Calculated properties

Calculations on an orthorhombic Pd2Cu3Ga8(010) slab (Cmmm) (6.1 Å thick) with GGA-PBEsol (remark: doubtful) yield a D(E) averaged from about 0.2 eV below to about 0.2 eV above EF of 0.531 states/eV per atom. Calculations on a neutral vacancy on the Ta sublattice (site 1 of 2) in trigonal NaSr2Ta3O9 (P-3m1) (30-atom supercell) with GGA-PBEsol yield a D(E) averaged from about 0.4 eV below to about 0.4 eV above EF of 0.384 states/eV per atom. With optPBE-vdW, we obtain for an isolated sheet of monoclinic MoReS4 (Pm) (1 monolayer) an E_vac − E_CBM of 4.54 eV. Calculations on Mo substituting for Ti in cubic ordered Hf0.5Ti0.5Mn2 (F-43m) (sublattice concentration 1/4) with GGA-PBEsol yield a D(E) averaged from about 0.4 eV below to about 0.4 eV above EF of 1.305 states/eV per atom, a spin polarization around the Fermi energy of 15.37 %, a M_tot per cell of 9.49 μB and a maximum spin magnetic moment on a single atom of 0.699 μB. With MACE-MPA-0 (machine-learned potential), we obtain for an orthorhombic Au3Ag4(010) slab (Immm) (10.2 Å thick) a surface energy σ of 0.84 J/m². With PET-OMat-S (machine-learned potential), we obtain for a tetragonal NbVB(001) slab (I4/mmm) (6.5 Å thick) a surface energy σ of 2.48 J/m². With HSE, we obtain for monoclinic ordered Cd0.4Zn0.6Se0.4Te0.6 (Cm) a closest atom–atom distance of 2.478 Å. Calculations on monoclinic HgIn2PbI2Cl2 (Cm) with r²SCAN yield a mean interatomic distance between chlorine and its 2 nearest neighbouring atoms of 2.906 Å and a mean interatomic distance between iodine and its 2 nearest neighbouring atoms of 3.264 Å. Calculations on rhombohedral CaFe2BiO6 (R3) with r²SCAN yield a D(E) averaged from about 0.4 eV below to about 0.4 eV above EF of 0.196 states/eV per atom and a maximum spin magnetic moment on a single atom of 3.738 μB. Calculations on scheelite-type ZrSiO4 with HSE yield a calculated widest band gap in the vicinity of the Fermi level of 5.981 eV and a calculated highest occupied to lowest unoccupied eigenvalue gap of 5.981 eV. Experiment gives ZrSiO4 (body-centred tetragonal, I41/amd) a band gap of 6.5 eV (approximate experimental value). With HSEsol, we obtain for a sheet of NbReS4 (P-1) (2 layers) (remark: doubtful) a calculated minimum direct energy gap of 0.426 eV. Experimentally, NbReS4 (alloy, P-6m2) has an optical gap of 1.03 eV (1 layer, FTIR absorption onset). With r²SCAN, we obtain for W substituting for Ta (site 1 of 3) in rhombohedral Hf2Ta5C7 (R-3m) (with 5% tungsten) a unit cell dimension a of 3.185 Å, a lattice constant c of 54.60 Å, an avg. dopant–NN distance (6 neighbors) of 2.233 Å and a change in average atomic volume of -0.254 %. With GGA-PBEsol, we obtain for a tetragonal URu2Si2(100) slab (I4/mmm) (6.2 Å thick) (remark: not the ground state) a magnetic moment per atom of 0.44 Bohr magnetons per atom. With LDA+SOC, we obtain for an isolated sheet of rhombohedral InSnTe (R-3m) (1 monolayer) (remark: doubtful: it includes the strain energy of another functional's geometry) a formation energy of -0.12 eV per atom. Calculations on neutral Hg on the Zn site (site 2 of 3) in rhombohedral CdHg3Zn3Te7 (R3m) (42-atom supercell, elemental reference states) with HSE yield an E_f of 0.60 eV. Calculations on HfWSi (Pnma) with GAM yield a D(E) averaged from about 0.4 eV below to about 0.4 eV above EF of 0.402 states/eV per atom. With GGA-PBEsol, we obtain for Se substituting for Te (site 3 of 3) in monoclinic MgZn2Te3 (Cc) (sublattice concentration 1/18) a substitutional energy of -0.47 eV. Calculations on the (100) surface of K2Sn3Te5 (C2/m) (13.6 Å film) with r2SCAN+SOC yield a VBM depth below vacuum of 3.84 eV. Calculations on La2Sc2BiSb (I4mm) with GGA-PBEsol (remark: without LO-TO splitting) yield a highest phonon wavenumber at q = 0 (without LO–TO splitting) of 221 cm⁻¹. With GGA-PBEsol, we obtain for W substituting for Ti in hexagonal Ti2Si3 (P63/mmc) (sublattice concentration 1/16) a substitutional energy of 1.20 eV. Calculations on monoclinic TiVNi2SiGe3 (C2/m) with MACE-MPA-0 (machine-learned potential) yield a bulk modulus K of 158 GPa. With rev-vdW-DF2, we obtain for tetragonal ordered HfSiTe0.5S0.5 (P4mm) (remark: doubtful: it includes the strain energy of another functional's geometry) a formation energy referenced to the P4/nmm phases of HfSiS and HfSiTe of 35.34 meV atom⁻¹. With GGA-PBEsol, we obtain for the (100) surface of CsAuH3 (I4/mmm) (12.5 Å film) an E_vac − E_CBM of 2.25 eV. With r²SCAN, we obtain for Ta3Ru4Al (P4/mmm) a volume per atom of 15.2 Å3/atom.